[SCAN] ScNbO4 (Cmmm): electron effective mass m* = 0.87 m_0
[DFT-PBEsol] Al5P4Bi (I-4) (remark: doubtful): electron effective mass m* = 0.32 m_0
[DFT-PBE] Mn₂Zr (Fd-3m), same cell size and shape as ZrV₂: net spin moment = 0.72 Bohr magnetons per atom
[HSE06@PBE] cubic SrSnO3 (Pm-3m): calculated energy band gap = 3.18 eV; vs experimental value: SrSnO3 (perovskite, Pnma): optical gap = 4.06 eV
[PET-OMAD-S (machine-learned potential)] yttrium orthoniobate (YNbO₄) (P2₁/c), uniaxial strain ε = -1.2% along [001]: strain energy per atom = 0.773 meV atom⁻¹, axial stress under uniaxial loading (tensile positive) = -1.587 GPa
[MACE-MPA-0 (machine-learned potential)] HfTi₂PbO₆ (P4/mmm) (remark: without LO-TO splitting): ω_max(Γ) = 688 1/cm
[rev-vdW-DF2] Tl₂Fe₃CrSe₄ (P-4m2): average volume per atom = 19.7 A^3/atom
[PBE0] zinc-blende CdS (F-43m), at 2 GPa: calculated direct gap E_g,dir = 2.686 eV; vs experimental value: CdS (zincblende, F-43m) at ambient pressure: band gap = 2.4 eV (300 K, direct)
[MACE-MPA-0 (machine-learned potential)] BaCo2Bi2O (P4/mmm), -1.5% biaxial strain in the (001) plane: average volume per atom = 24.4 A^3/atom
[DFT (LDA)] Nb₃Zr₂C₂N₃ (R3m), (11-20) biaxial strain, ε = +1%: electronic DOS in a window of about ±0.2 eV centered on the Fermi energy = 0.349 states/eV per atom
[PET-OMAD-S (machine-learned potential)] InB5AsSb5 (Cm): formation energy from the elements = 0.39 eV atom⁻¹
[DFT-PBE] tin(IV) oxide (SnO₂), freestanding sheet, uniaxial strain of +1% in the sheet plane, transverse to the shortest primitive vector: electron affinity = 5.78 eV
[DFT-PBE] InTeI, freestanding sheet, uniaxial strain of +0.75% parallel to the shortest primitive vector: cell parameter a = 7.905 angstrom, unit-cell parameter b = 8.538 angstrom, avg. NN distance r_NN = 2.784 angstrom, vertical distance between the top and bottom atoms = 5.052 angstrom, minimum first-shell distance around Te = 2.846 angstrom, maximum distance from Te to its first-shell neighbors = 2.894 angstrom
[PET-MAD-S 1.6 (machine-learned potential)] AuPd (R-3m), (0001) biaxial strain, ε = +2.4%: average volume per atom = 16.7 A^3/atom
[PBE+SOC] CsCl-type CsAu (Pm-3m): average volume per atom = 41.6 A^3/atom; vs experimental value: volume = 38.60 Å³/atom (293 K, diffraction)
[DFT-PBEsol] CoV₃ (Pm-3n): formation energy from the elements = -0.22 eV atom⁻¹